Simulation summary

compound; space group; system; method; remark; result; experimental value
orthorhombic CaMg2O4V; Cmmm; -; HSE06; not the ground state; theoretical energy gap 1.60 eV; -
tetragonal Au4HfMn; P4/mmm; -; MACE-MPA-0 (machine-learned potential); -; formation energy per atom -0.35 eV per atom; -
rhombohedral Al3FeTaZr; R3m; -; LDA; -; cell volume per atom 15.0 A^3/atom; -
orthorhombic CdP2; Pna21; -; r²SCAN; -; "length of lattice vector a 9.937 Å; lattice constant b 5.429 Å; unit cell dimension c 5.193 Å; D_calc 4.134 g cm⁻³; mean nearest-neighbour (NN) spacing 2.295 Å"; a = 9.9, b = 5.408, c = 5.171 Å (diffraction, on the paper's own axes), density = 4.18 g/cm³ (α, single crystal, X-ray)
monoclinic AsTe2; C2/m; [001], [010] shear strain component = +4.5%; vdW-DF3-opt1; -; lowest zone-center optical phonon frequency (negative if imaginary) 46.64 cm⁻¹; -
wurtzite GaN; P63mc; ε_[1-100] = +2.4%, uniaxial; SOGGA11; -; "E_strain 5.437 meV atom⁻¹; applied uniaxial stress (σ > 0 for tension) 6.519 GPa"; -
orthorhombic AsPRh3; I212121; biaxial ε∥ = +2.4%, (100) plane; GGA-PBEsol; -; "density of electronic states g(E) within roughly 0.2 eV on either side of the Fermi level 0.507 states/eV per atom; E_strain 16.49 meV atom⁻¹; mean in-plane stress σ∥ (positive = tensile) 7.429 GPa"; -
orthorhombic Cu2In; Cmcm; at 4 gigapascals; WC; -; cell volume per atom 14.4 A^3/atom; -